The (101) surface of phi-AgIn2 (I4/mcm) (6.7 Å film) was studied in GGA-PBE, where its work function Φ equals 3.97 eV.
rhombohedral Bi3 Pd2 Pt1 (R-3c) was studied in GGA-PBEsol, where its lowest zone-center optical phonon frequency (negative if imaginary) equals 52.16 cm-1.
The (001) surface of orthorhombic Cu2 Mn1 Sn1 (Cmcm) (film 6.5 angstroms in thickness) was studied in WC, where its D(E) averaged from about 0.2 eV below to about 0.2 eV above EF equals 0.497 states/eV per atom and its largest single-site spin moment (m_max) equals 4.019 Bohr magnetons.
Substitutional As on the S site in rhombohedral sodium lutetium sulfide (R-3m) (substituted fraction x = 1/14) was studied in GGA-PBEsol, where its substitutional energy equals 3.43 eV.
Within WC, the (11-20) surface of rhombohedral C1 Hg1 O1 Sn1 (R3m) (film 3.6 angstroms in thickness) is found to have an EA of 4.08 eV.
Within r2SCAN+rVV10, CoAg3 (Pm-3m) (remark: doubtful: it includes the strain energy of another functional's geometry) is found to have an enthalpy of mixing ΔH_mix with respect to pure Fm-3m silver and Fm-3m cobalt of 277.0 meV/atom.
The (11-20) surface of WC-type niobium nitride (film 8.8 angstroms in thickness) was studied in optB88-vdW, where its work function Φ equals 4.38 eV. As measured, NbN (phase not stated) has a work function of 3.92 eV.
Within GGA-PBE, a neutral Ga vacancy (next to 1 N) in Ga2NP (P3m1) (36-atom cell) is found to have a maximum atomic displacement in the host lattice of 0.493 Å.
The (010) surface of monoclinic Cd3 S2 Se2 Zn1 (Cm) (film 10.3 angstroms in thickness) was studied in HSE, where its VBM depth below vacuum equals 6.52 eV.
Within GGA-PBE, the (110) surface of half-Heusler ScNiSb (film 6.4 angstroms in thickness) is found to have a work function Φ of 3.98 eV.
In4SbP3 (P-43m) was studied in GFN1-xTB (tight binding), where its Hill-averaged shear modulus GH equals 15.20 GPa, its E_Hill equals 42.16 GPa, its elastic stiffness c11 equals 78.51 GPa, its elastic stiffness c12 equals 54.22 GPa, its elastic stiffness c44 equals 17.65 GPa and its Hill-averaged Poisson ratio equals 0.387.
The (11-20) surface of rhombohedral Ge1 Se1 Sn4 Te4 (R3m) (film 6.6 angstroms in thickness) was studied in GGA-PBE, where its surface energy per unit area equals 0.30 J/m².
Within PET-OMAD-S (machine-learned potential), trigonal Al1 Ga1 Sb2 (P3m1) is found to have a volume of 28.8 Å3/atom.
monoclinic Mo1 Re1 S2 Sb1 (Pm) was studied in MACE-MPA-0 (machine-learned potential), where its E_form equals -0.37 eV per atom.
Substitutional B on the Si site (site 4 of 8) in orthorhombic Ge1 Si15 (Amm2) (substituted fraction x = 1/30) was studied in GGA-PBE (remark: doubtful: it includes the strain energy of another functional's geometry), where its substitutional energy equals 0.84 eV.
trigonal Cu1 I1 Lu1 N1 (P3m1) was studied in PBE+D3(BJ), where its calculated VBM–CBM gap equals 1.32 eV.
The (001) surface of rock-salt lithium chloride (film 15.4 angstroms in thickness) was studied in GGA-PBE, where its VBM depth below vacuum equals 7.09 eV.
Within revPBE, the (100) surface of ZrTiO4 (C2/m) (15.2 Å film) is found to have a VBM depth below vacuum of 5.52 eV.
Within GGA-PBEsol, a neutral Ge-on-Hf antisite (site 1 of 2) in Hf2GeSiO8 (I-4) (24-atom cell) is found to have a calculated largest Eg near the Fermi energy of 2.075 eV and a calculated gap between the highest occupied and lowest unoccupied levels of 2.075 eV.
A two-dimensional crystal of triclinic Au1 Co1 H4 O4 (P-1) (1 layer thick) was studied in r2SCAN+rVV10, where its EA equals 2.57 eV.
Within GGA-PBE, the (010) surface of orthorhombic Hf1 N1 Zr1 (Cmmm) (film 15.4 angstroms in thickness) is found to have a calculated VBM–CBM gap of 0.00 eV.
Within SevenNet-0 (machine-learned potential), rhombohedral C5 Hf4 Zr1 (R-3m) is found to have a bulk elastic modulus of 252 GPa.
hexagonal titanium monosulfide (P-6m2) was studied in WC (remark: doubtful), where its D(E) averaged from about 0.2 eV below to about 0.2 eV above EF equals 0.191 states/eV per atom.
The (110) surface of tetragonal molybdenum monoarsenide (I41md) (film 5.9 angstroms in thickness) was studied in GGA-PBEsol, where its surface energy per unit area equals 1.81 J/m².
Within r2SCAN+SOC, the (11-20) surface of trigonal Ge2 Pb1 Si1 (P3m1) (film 8.5 angstroms in thickness) is found to have a D(E) averaged from about 0.2 eV below to about 0.2 eV above EF of 0.345 states/eV per atom.
Within vdW-DF-C09, a neutral Co vacancy in trigonal Co1 Si1 Ti1 (P31m) (supercell of 27 atoms) is found to have a D(E) averaged from about 0.4 eV below to about 0.4 eV above EF of 0.699 states/eV per atom.
A neutral Zr vacancy in cubic C4 Hf1 Zr3 (Pm-3m) (32-atom supercell, elemental reference states) was studied in r²SCAN, where its energy of formation equals 9.46 eV.
Within HSE06@PBE, the (11-20) surface of trigonal Cd1 Hg1 S2 (P3m1) (film 4.2 angstroms in thickness) is found to have a calculated direct gap Eg,dir of 2.781 eV.
wurtzite AlP (P63mc) was studied in GFN1-xTB (tight binding), where its volume equals 21.5 Å3/atom.
The (010) surface of monoclinic zinc germanium nitride (P21/c) (film 15.9 angstroms in thickness) was studied in LDA (remark: doubtful: it includes the strain energy of another functional's geometry), where its surface energy per unit area equals 1.56 J/m².
Within TPSS, the (11-20) surface of trigonal As1 Ge1 Hg1 N1 (P3m1) (film 5.8 angstroms in thickness) (remark: doubtful: it includes the strain energy of another functional's geometry) is found to have a surface energy per unit area of 0.36 J/m².
Within GGA-PBEsol, tetragonal molybdenum monoboride is found to have a volume of 10.2 Å3/atom. In the lab, it shows a volume of 10.23 Å³/atom (diffraction).